At the PBE level, tetragonal GeMgO₂ (P4mm) (at 1.5 GPa) shows an average electron effective mass of 0.77 mₑ.

At the PET-MAD-S 1.6 (machine-learned potential) level, trigonal C₅NbSi₄ (P3m1) shows an atomic volume of 11 Å3/atom.

According to PBEsol, ilmenite CdO₃Ti (-2% biaxial strain in the (0001) plane) has a lowest zone-centre optic mode frequency (negative when imaginary) of 113.2 cm⁻¹, an average high-frequency dielectric constant of 5.738, a static refractive index n(0) averaged over directions of 2.396 and a signed birefringence (n_ε − n_ω) of -0.107.

At the r2SCAN level, orthorhombic CCaO₃ (Pnma) (+0.8% biaxial strain in the (001) plane) shows an E_strain of 0.341 meV atom⁻¹ and a mean in-plane normal stress in the tension-positive convention of 0.709 GPa.

According to PET-OMat-S (machine-learned potential), tetragonal ordered CdS₀.₄Se₀.₄Te₀.₂ (I4̄m2) has a G_VRH of 15.81 GPa, a VRH-averaged elastic modulus E of 42.47 GPa, a c11 of 71.92 GPa, a c12 of 26.07 GPa, a c13 of 38.79 GPa and a c33 of 55.91 GPa.

According to PBE+D3(BJ), trigonal ordered In₀.₂₅Ga₀.₇₅Te₀.₅Se₀.₅ (P3m1) (at 4 GPa) has a lattice constant a of 3.887 angstrom, a cell length c of 15.67 angstrom, a density of 5.968 g/cm³, a mean nearest-neighbour distance of 2.534 angstrom, a shortest Ga–neighbor distance in the first coordination shell of 2.406 angstrom and a maximum first-shell bond length around gallium of 2.608 angstrom.

At the GFN1-xTB (tight binding) level, monoclinic OTi (remark: doubtful: it relaxed to a cell whose proportions differ from the given one's by over 8%) shows an atomic volume of 11 Å3/atom. As measured, it has a volume of 10.80 Å³/atom (diffraction).

According to PBEsol, orthorhombic ordered Ni₂Ge₀.₂₅Si₀.₇₅ (Imm2) (at 8 GPa) has an atomic volume of 10 Å3/atom.